compound; space group; system; functional; remark; result; experiment
tetragonal BrCl5MnTl2; I4mm; at the lattice parameters of Cs2MnCl5Br; SCAN+rVV10; -; largest local magnetic moment (spin contribution) 2.971 μB; -
monoclinic AgAu2ISe3Te; Cm; +3% uniaxial deformation along [001]; vdW-DF3-opt2; doubtful: it relaxed to a cell whose proportions differ from the given one's by over 8%; mean atomic volume 27.6 A^3/atom; -
monoclinic Ba3S8Sn2Sr; C2; -; PBEsol; -; "mean electronic dielectric constant ε_∞ 5.404; polarization-averaged long-wavelength refractive index 2.325"; -
tetragonal CuHfSc2; P4/mmm; +0.5% uniaxial deformation along [001]; HSE12s+SOC; -; calculated bandgap 0.00 eV; -
tetragonal MgSe2Zn; P-4m2; under 4 GPa; r2SCAN; -; mean atomic volume 23.0 A^3/atom; -
orthorhombic F6NO2Pt; Cmmm; -; optPBE-vdW; -; calculated bandgap 0.00 eV; -
tetragonal Cu2GeSiY; I4mm; -; PET-OMat-S (machine-learned potential); -; lowest ω_opt(Γ) (< 0 if imaginary) 90.74 cm⁻¹; -
zinc-blende mercury telluride; -; -1% uniaxial deformation along [111]; SG4; -; mean atomic volume 34.4 A^3/atom; unstrained HgTe (F-43m): volume = 33.85 Å³/atom (diffraction)
tetragonal Ag2Cs3I; P4/mmm; -; MACE-MPA-0+D3(BJ) (machine-learned potential); -; mean atomic volume 43.7 A^3/atom; -
trigonal C2SiZr; P3m1; -; PBEsol; -; "Voigt–Reuss–Hill shear modulus 52.85 GPa; polycrystalline Young's modulus (Hill) 143.2 GPa; C11 272.1 GPa; C12 93.40 GPa; C13 132.3 GPa"; -
trigonal GeO6SeSr; P312; at the lattice parameters of SrGeTeO6; r2SCAN; -; static dielectric constant κ 11.3; -
cubic SiZn2; Fm-3m; (001)-plane biaxial strain: -2%; r2SCAN; -; lowest ω_opt(Γ) (< 0 if imaginary) 129.4 cm⁻¹; -
monoclinic AlGa3P2Sb2; C2; (100)-plane biaxial strain: -3%; PBEsol; doubtful; static dielectric constant κ 14.8; -
hexagonal BaCaOS; P6_3mc; -; r2SCAN+D4; -; mean atomic volume 25.7 A^3/atom; -
Ta2WNbC4; Cmmm; -; r2SCAN; -; density of states within about 0.2 eV of the Fermi energy 0.331 states/eV per atom; -
cubic CGa2Gd6O; Fm-3m; -; r2SCAN; -; bulk modulus K 81 GPa; -
cubic Au4SnZn3; Im-3m; -; PBEsol; without LO-TO splitting; highest optical phonon frequency at Γ 175 cm⁻¹; -
AgInSiTe4; I-4; -; r2SCAN; -; calculated minimum vertical band gap 1.499 eV; -
tetragonal BeCdGeS4; I-4; -; HSE06; -; formation energy per atom -0.69 eV/atom; -
BaGa2Sb; P4mm; -; HISS; -; calculated bandgap 0.00 eV; -
monoclinic GaIn3P2Sb2; Cm; under 1 GPa; r2SCAN; -; mean atomic volume 28.1 A^3/atom; -
tetragonal Ag3BaY2; P4/mmm; -; vdW-DF2; -; mean atomic volume 28.4 A^3/atom; -
trigonal InSbSn; P3m1; -; HSEsol; -; lowest ω_opt(Γ) (< 0 if imaginary) 80.75 cm⁻¹; -
orthorhombic Nb5Ta; Cmmm; at the lattice parameters of TaMo5; r2SCAN; -; lowest ω_opt(Γ) (< 0 if imaginary) 142.9 cm⁻¹; -
tetragonal AgCr2O8Sc; I-4m2; under 7.5 GPa; r2SCAN; -; "lattice parameter a 6.815 Å; unit cell dimension c 6.017 Å; density 4.573 g/cc; mean distance to the closest neighbouring atom 1.728 Å"; -
monoclinic HfNiS4Zr; Cm; -; HSE06; -; mean atomic volume 19.2 A^3/atom; -
cubic CrRu3; Pm-3m; -; SCAN+rVV10; -; mean atomic volume 12.9 A^3/atom; -
tetragonal Rh3YZr2; P4/mmm; -; HSE06; without LO-TO splitting; highest optical phonon frequency at Γ 208 cm⁻¹; -
orthorhombic lanthanum dicarbide; Fmmm; -; TPSS; -; density of states within about 0.4 eV of the Fermi energy 0.340 states/eV per atom; -
tetragonal AuNi2PdSn8; I4/mmm; -; PBEsol; -; bulk modulus K 91 GPa; -
monoclinic CdHg2SeTe2; Cm; -; PET-OMat-S (machine-learned potential); -; formation energy per atom -0.27 eV/atom; -
cubic GaIrRuV; F-43m; -; PBEsol; -; net spin moment 0.24 μB per atom; -